DFT results

compound & symmetry & case & experiment & method & remark & result \\
\hline
InAlO$_3$(11$\bar{2}$0) & R3c & 5.2 Å film & - & HSE06@PBE & - & E$_{vac}$ − E$_{CBM}$ 4.53 eV \\
beta-Nb2N & P-31m & - & - & optB88-vdW & - & volume 13.6 Å^3/atom \\
MoTiC & P3m1 & neutral molybdenum self-interstitial ($\mathrm{Mo_{i}}$), 27-atom cell & - & GGA-PBE & - & maximum host-atom displacement Δr$_{max}$ 0.305 Å \\
ordered K$_{0.5}$Li$_{0.5}$I$_{0.5}$Br$_{0.5}$ & Cm & - & - & GGA-PBEsol & - & theoretical band gap 3.58 eV \\
rock-salt titanium carbide(001) & - & 10.7 Å film & work function = 3.8 eV ((001) face, experiment quoted from Oshima et al.) & DFT-LDA & - & workfunction 4.94 eV \\
LiBGeO$_4$(100) & I$\bar{4}$ & 9.0 Å film & - & GGA-PBE & doubtful: it includes the strain energy of another functional's geometry & surface energy 1.52 J/m^2 \\
LiMg2 & P-3m1 & Pb substituting for Mg (next to 12 Mg), 1 in 16 & - & r2SCAN+D3(BJ) & doubtful & near-Fermi-level density of states (DOS, window half-width ≈ 0.4 eV) 0.361 states/eV per atom \\
silicon (Si) & - & (110)-oriented surface, 7.7 Å film, hydrogen-capped & - & GGA-PBEsol & - & E$_{vac}$ − E$_{CBM}$ 3.63 eV \\
AlIn$_2$N$_3$ & P3m1 & silicon on the aluminum site ($\mathrm{Si_{Al}}$), 1 in 4 & - & GGA-PBEsol & - & substitution energy 1.30 eV \\
Ge4P2BrCl & - & C substituting for P (site 1 of 2) in a sheet, 12.5% C & - & GGA-PBEsol & doubtful: the moment doesn't fit the electron count, so bands are partly filled on this k-mesh & net μ$_{spin}$ per cell 0.549 Bohr magnetons; largest single-site spin moment (m$_{max}$) 0.033 Bohr magnetons \\
LiNaSe & F$\bar{4}$3m & - & - & HSE06@PBE & - & theoretical lowest direct band-gap energy E$_{dir}$ 3.354 eV \\
VTiS$_4$ & P2/m & atomically thin sheet, 1 layer & - & LDA (VWN) & - & net magnetization 0.00 Bohr magnetons per atom \\